Computed values

Compound, Space group, measured, Method, E_f [eV/atom]
zinc-blende InP, F-43m, "formation enthalpy -75 kJ/mol, or -0.39 eV/atom (298 K, thermochemical tables)", DFT (LDA), -0.2
chalcopyrite copper iron disulfide, -, "formation enthalpy -194.9 kJ/mol (chalcopyrite, 298.15 K)", DFT-r2SCAN, -0.5
PrCOB (Ca₄PrO(BO₃)₃), "Cm, monoclinic", -, HSE06+D3, -3.1
Sr2Nb2O7, Cmc21, -, RPBE, -2.8
orthophosphoric acid (H₃PO₄), "P2₁/c, monoclinic", "formation enthalpy -1284.4 kJ/mol, or -1.664 eV/atom (298 K)", r²SCAN+D3, -1.6
MnP-type rhodium monogermanide, -, formation enthalpy -113.8 kJ/mol (direct synthesis calorimetry), B3LYP, -0.6
La₃S₄, "I-43d, cubic", "formation enthalpy -401 kcal/mol, or -2.48 eV/atom (298 K)", rVV10, -2.3
α-dibismuth trimolybdenum dodecaoxide, -, -, PBE+U, -1.9
AlB2-type lutetium diboride, -, -, r²SCAN+rVV10, -0.8
NaSb, "P2₁/c, monoclinic", "formation enthalpy -64 kJ/mol (298 K, thermochemical tables)", rVV10, -0.3
CsGeI3, R3m, -, DFT-r2SCAN, -0.9
NdN, Fm-3m, formation enthalpy -73 kcal/mol (NaCl type), BLYP, -1.3